{"compound": "gadolinium cuprate", "space_group": "I4/mmm", "method": "HSEsol", "local spin moment on Gd [μ_B]": 6.85, "local spin moment on Cu [μ_B]": 0.64}
{"compound": "MgCu2-type GdAl2", "method": "BLYP", "local spin moment on Gd [μ_B]": 7.12}
{"compound": "GdPdBi", "space_group": "F-43m", "method": "r²SCAN+rVV10", "local spin moment on Gd [μ_B]": 7.07}
{"compound": "Ba2GdNbO6", "space_group": "I4/m", "method": "LDA", "local spin moment on Gd [μ_B]": 6.74}
{"compound": "GdCd4O(BO3)3", "space_group": "Cm", "method": "HSE06+D3", "local spin moment on Gd [μ_B]": 6.85}
{"compound": "GdSi", "space_group": "Pnma", "method": "vdW-DF-cx", "local spin moment on Gd [μ_B]": 7.03}
{"compound": "gadolinium hexaboride", "space_group": "Pm-3m", "expt.": "ordered moment 6.9 μB (for Gd, by neutron diffraction)", "method": "LDA", "local spin moment on Gd [μ_B]": 6.75}
{"compound": "GdRu2", "space_group": "P63/mmc", "method": "r2SCAN", "local spin moment on Gd [μ_B]": 7.17, "local spin moment on Ru [μ_B]": 0.67}
{"compound": "GdPd3", "space_group": "Pm-3m", "method": "PBE", "local spin moment on Gd [μ_B]": 6.94}
{"compound": "B1 gadolinium nitride", "expt.": "GdN (Fm-3m): ordered moment 7 μB (film, 79.4 nm, for Gd, SQUID saturation magnetisation)", "method": "PBE0", "local spin moment on Gd [μ_B]": 6.94}